Au$_2$BrI [P-42$_1$m] was studied in DFT-LDA, where its mean electronic relative permittivity equals 6.973 and its long-wavelength refractive index (mean over directions) equals 2.641.
Within optB88-vdW, M'-type yttrium orthotantalate (+2% biaxial strain in (100), no Poisson relaxation) is found to have a computed band gap of 4.1 eV. In experiments on YTaO4 (P2/c), the optical gap is 5.1 eV (at an unstated temperature, from absorption and luminescence, on a powder).
tetragonal hafnium(IV) oxide ([001]–[110] shear strain: +1.8%) was studied in DFT-LDA, where its lowest optical phonon at the zone centre (negative if imaginary) equals 103.6 cm⁻¹.
CdZn$_2$S$_2$Se [I-4m2] (P = 2 GPa) was studied in hybrid DFT (HSE06), where its computed smallest direct gap equals 2.542 eV.
Within DFT (r2SCAN), TiRuNiAl [P4mm] is found to have a volume of 13 Å³ per atom.
Within hybrid DFT (HSE06), MgV$_2$S$_6$ [C2/m] (+3% (001) biaxial strain) is found to have a computed smallest direct gap of 1.505 eV.
Within DFT (PBEsol), ScAuS$_2$ [R3m] is found to have a hole mass (harmonic mean over directions) of 0.380 m_e and an energy relative to the R-3m structure of 80.44 meV/atom.
Within r²SCANh, B3 burnt lime is found to have a computed band gap of 4.5 eV. When CaO (Fm-3m) is measured, the band gap is 7.0 eV.
Cs$_2$HgF$_5$ [P4/mmm] was studied in DFT (r2SCAN) (remark: without LO-TO splitting), where its highest zone-center phonon frequency equals 431 cm⁻¹.
Pt$_3$Te$_4$Se$_2$ [R3] was studied in r²SCAN+rVV10+SOC, where its computed band gap equals 0.0 eV.
Within DFT (r2SCAN), RaSr2Se3 [P-3m1] (+2% biaxial strain in the (11-20) plane, other dimensions held) is found to have an energy relative to the unstrained cell of 7.818 meV/atom and a mean in-plane stress, positive in tension of 1.786 GPa.
MnRu$_2$Sn [P4/mmm] was studied in SCAN+rVV10, where its net magnetic moment equals 0.8 μB per atom.
Al3PAs2 [I-4m2] (at 3 GPa) was studied in DFT (r2SCAN), where its lowest optical phonon at the zone centre (negative if imaginary) equals 96.83 cm⁻¹, its mean lattice thermal conductivity at 300 K equals 61.44 W/(m K), its lattice thermal conductivity across the c axis at 300 K equals 66.83 W/(m K) and its mean lattice thermal conductivity at 300 K with a single isotope of each element equals 61.44 W/(m K).
Cd$_2$Mg$_2$STe$_2$Se [Amm2] was studied in DFT (r2SCAN), where its mean electronic relative permittivity equals 5.559 and its long-wavelength refractive index (mean over directions) equals 2.358.
Within r²SCAN+D3(BJ), Rb$_2$RuO$_2$Cl$_4$ [I4/mmm] (constrained to the Cs$_2$RuO$_2$Cl$_4$ lattice) (remark: without LO-TO splitting) is found to have a highest zone-center phonon frequency of 909 cm⁻¹.
Ga$_4$BAs$_5$ [I-4] was studied in PET-MAD-S 1.6 (machine-learned potential), where its formation energy equals -0.3 eV per atom.
Within MACE-MPA-0 (machine-learned potential), Ir2InGa [P4/mmm] is found to have a shear modulus (Hill average) of 65.51 GPa, a Young's modulus (Hill average) of 177.9 GPa, an elastic constant C11 of 338.3 GPa, an elastic constant C12 of 118.9 GPa, an elastic constant C13 of 177.9 GPa and an elastic constant C33 of 255.9 GPa.
ZrPtSe3Te [P3m1] was studied in r²SCAN+D3(BJ), where its formation energy equals -1.0 eV per atom.
W2IrNi [P4/mmm] was studied in DFT (r2SCAN), where its elastic Debye temperature equals 389.1 K.
Within DFT (r2SCAN), La$_2$HfZrGe$_2$ [Immm] is found to have a lowest optical phonon at the zone centre (negative if imaginary) of 71.03 cm⁻¹.
Within DFT (r2SCAN), Pb$_2$Be$_4$S$_3$Se$_3$ [P3m1] is found to have a density of states within about 0.4 eV of the Fermi level of 0.205 states/eV per atom.
Sc2GeS [R-3m] was studied in MS-B86bl (remark: doubtful: it includes the strain energy of another functional's geometry), where its formation energy equals -1.3 eV per atom.
Within rSCAN, CsVSSe$_2$ [P-1] is found to have a net magnetic moment of 0.2 μB per atom.
Hf$_2$Rh$_6$C [Fm-3m] was studied in DFT (PBEsol), where its bulk modulus equals 257 GPa.